DFT results

compound, symmetry, case, functional, remark, result, measured
FeO₃Tl, R3̄c, NM calculation, GGA-PBE, -, calculated E_gap 0.00 eV, -
Co2SiGe, P4/mmm, -2% uniaxial strain along [110], GGA-PBEsol, -, cell volume per atom 11.3 Å^3/atom, -
Al₂F₉In, P4/mmm, -, DFT-LDA, -, electron band mass 0.68 mₑ, -
rutile GeO₂, P4₂/mnm, "ε_[100] = -2%, uniaxial", HSE06+D3(BJ), -, "calculated direct gap E_g,dir 3.630 eV", "unstrained GeO2 (rutile, P42/mnm): band gap = 4.6 eV (single crystal, spectroscopic ellipsometry)"
Al₈LuMn₄, I4/mmm, at 8 GPa, r2SCAN meta-GGA, -, density of electronic states g(E) within roughly 0.4 eV on either side of the Fermi level 0.508 states/eV per atom, -
Al₇Co₄Cu₃, P3m1, -, GGA-PBE, -, formation energy per atom -0.09 eV/atom, -
AsNa₆O₈P, P23, at 2.5 GPa, r2SCAN meta-GGA, -, cell volume per atom 12.7 Å^3/atom, -
BLaNNi, P4/nmm, under biaxial strain of +0.8% in the (110) plane, r2SCAN meta-GGA, -, density of electronic states g(E) within roughly 0.2 eV on either side of the Fermi level 0.438 states/eV per atom; strain energy E_s 1.402 meV per atom; average of the two in-plane principal stresses (tension taken as positive) 2.228 GPa, -
Al₃In₃N₄P₂, Amm2, -, r2SCAN+D3(BJ), doubtful: it includes the strain energy of another functional's geometry, formation energy per atom -0.26 eV/atom, -
Ga₃InO₆, R3̄, ordered R3̄ structure with 12% unlike-atom pairs, rSCAN, -, calculated E_gap 2.76 eV, "In0.5Ga1.5O3 (alloy, monoclinic beta-Ga2O3 type (dominant), C2/m): band gap = 4.55 eV (film)"
Ag₂BaS₄Sn, I222, under biaxial strain of +0.5% in the (001) plane, r2SCAN meta-GGA, -, maximum first-shell bond length around sulfur 2.464 Å, -
GeO₈SiTi₂, C2/m, -, rigid-ion Morse (force field), -, cell volume per atom 9.6 Å^3/atom, -
MoSe₂Te₂Ti, P6̄m2, -, DFT-LDA, -, density of electronic states g(E) within roughly 0.2 eV on either side of the Fermi level 0.520 states/eV per atom, -
HfZrGe2O8, P-4m2, -, MACE-MPA-0 (machine-learned potential), -, formation energy per atom -2.60 eV/atom, -
MoFe2B4, Immm, +0.75% biaxial strain in the (100) plane, GGA-PBE, -, maximum first-shell bond length around iron 2.188 Å; out-of-plane strain ε_⊥ for the (100) orientation -0.543 %, -
PtNi7Si8, Cm, at 7.5 GPa, rev-vdW-DF2, -, cell volume per atom 12.1 Å^3/atom, -